First-principles data

Task: estimate the PBE+D3(BJ) result for Ga4SeS3 (space group #156) (+0.8% (0001) biaxial strain).
Answer: reciprocal of the direction-averaged inverse hole effective mass 0.329 m₀, E_strained − E_unstrained 0.937 meV per atom and average in-plane normal stress (+ tensile, − compressive) 0.980 GPa

Task: estimate the PET-OMat-S (machine-learned potential) result for InGaAl2N4 (space group #1).
Answer: enthalpy of formation -0.81 eV/atom

Q: What does PBEsol give for AlTiCN (space group #123) (at the lattice parameters of VTiCN)?
A: The computed bandgap energy is 0.00 eV.

Q: What does r2SCAN give for Ga2AsBr (space group #160) (+0.5% (0001) biaxial strain)?
A: The computed lowest direct band-gap energy E_dir is 1.465 eV.

Task: estimate the PBEsol result for WMoC2 (space group #194) (-1.5% (0001) biaxial strain).
Answer: average volume per atom 10.1 Å³/atom

Task: estimate the rVV10 result for AgGaSSe (space group #187).
Answer: enthalpy of formation -0.14 eV/atom

Q: What does PET-MAD-S 1.6 (machine-learned potential) give for Ca4PdO6 (space group #167)?
A: The average volume per atom is 12.6 Å³/atom.

Q: What does PBE give for CoCu2Al3 (space group Fmm2)?
A: The average volume per atom is 13.8 Å³/atom.

Q: What does GFN1-xTB (tight binding) give for gallium monoarsenide (space group #166)?
A: The lowest ω_opt(Γ) (< 0 if imaginary) is 42.29 1/cm.

Q: What does PBEsol give for CuIn (space group #156)?
A: The average volume per atom is 17.9 Å³/atom.

Task: estimate the PBEsol result for HfNb5Ti4Si6 (space group Amm2) (on the lattice of HfZr5Ti4Si6).
Answer: density of states within about 0.4 eV of the Fermi energy 0.911 states/eV per atom

Task: estimate the MACE-MPA-0+D3(BJ) (machine-learned potential) result for silicon(IV) oxide (space group #74).
Answer: enthalpy of formation -2.96 eV/atom
When SiO2 (alpha quartz, P3121) is measured, the formation enthalpy is -910.94 kJ/mol.

Q: What does PBE give for ScIn2GaO6 (space group #146)?
A: The average volume per atom is 12.1 Å³/atom.

Q: What does PBE+D3(BJ) give for Zn2NCl (space group P3m1) (+1% biaxial strain in the (0001) plane) (remark: without LO-TO splitting)?
A: The maximum zone-center phonon frequency (no LO-TO splitting) is 587 1/cm.

Q: What does PBE+D3(BJ) give for CrO3 (space group Ama2) (-1.5% uniaxial strain along [001])?
A: The distance from O to its farthest first-shell neighbor is 1.756 Å and the average transverse strain is 0.400 %.

Q: What does r2SCAN give for TlBiTe2 (space group R-3m) (remark: without LO-TO splitting)?
A: The maximum zone-center phonon frequency (no LO-TO splitting) is 111 1/cm.

Task: estimate the PBE result for YAlN2 (space group #166) (remark: doubtful: it includes the strain energy of another functional's geometry).
Answer: enthalpy of formation -1.21 eV/atom

Q: What does HSE06@PBE give for wurtzite tin monocarbide?
A: The computed lowest direct band-gap energy E_dir is 1.502 eV.

Q: What does r2SCAN give for PtPd2NiSi2 (space group P-4m2) (+0.75% biaxial strain in the (100) plane)?
A: The density of states within about 0.2 eV of the Fermi energy is 0.503 states/eV per atom.

Task: estimate the MACE-MPA-0 (machine-learned potential) result for titanium(IV) oxide (space group #36).
Answer: average volume per atom 24.9 Å³/atom
When TiO2 (P42/mnm) is measured, the volume is 10.40 Å³/atom (diffraction).

Task: estimate the PBE result for PtZnGe2 (space group #164) (remark: without LO-TO splitting).
Answer: maximum zone-center phonon frequency (no LO-TO splitting) 226 1/cm

Q: What does rev-vdW-DF2 give for PtPdSi (space group #216) ([001] axis strained by +3%, remaining dimensions unchanged)?
A: The density of states within about 0.2 eV of the Fermi energy is 0.425 states/eV per atom, the mean Fermi speed is 6.871 10⁵ m/s, the E_strained − E_unstrained is 5.021 meV per atom and the uniaxial stress (tension positive) is 4.032 GPa.

Q: What does PBE give for TaNbN2 (space group #156)?
A: The average volume per atom is 13.2 Å³/atom.

Task: estimate the GFN1-xTB (tight binding) result for Ga2AlAs3 (space group #44) (remark: without LO-TO splitting).
Answer: maximum zone-center phonon frequency (no LO-TO splitting) 325 1/cm